Computed values

GeSb2Se2Te2 (space group #166) (biaxially strained by -3% in the (0001) plane) was studied in PET-OMat-S (machine-learned potential), where its volume equals 26.7 A^3/atom. In2GaAlN4 (space group #82) (biaxially strained by -1.5% in the (001) plane) was studied in SevenNet-0+D3(BJ) (machine-learned potential), where its volume equals 13.0 A^3/atom. Experiment gives S (Fddd) a volume of 25.76 Å³/atom (298 K, diffraction). Within DFT-PBE, S (elemental sulfur) (space group #152) (remark: doubtful: it relaxed to a cell whose proportions differ from the given one's by over 8%) is found to have a volume of 33.1 A^3/atom. Within PET-OMAD-S (machine-learned potential), Ag6GaSb (space group Pmm2) is found to have a volume of 17.5 A^3/atom. MgZn2O3 (space group #36) (biaxially strained by -1.5% in the (001) plane) was studied in PET-MAD-S 1.6 (machine-learned potential), where its volume equals 11.6 A^3/atom. ordered Hf0.25Zr0.75S2 (space group #47) was studied in DFT-PBE, where its volume equals 20.4 A^3/atom. Mg2Zn2TeSe3 (space group #42) (biaxially strained by -0.75% in the (001) plane) was studied in DFT-PBE, where its volume equals 26.6 A^3/atom. In the lab, SrZrO3 (Pnma) shows a volume of 13.79 Å³/atom (diffraction). Within DFT-PBE, SrZrO3 (strontium zirconium trioxide) (space group #99) is found to have a volume of 14.6 A^3/atom.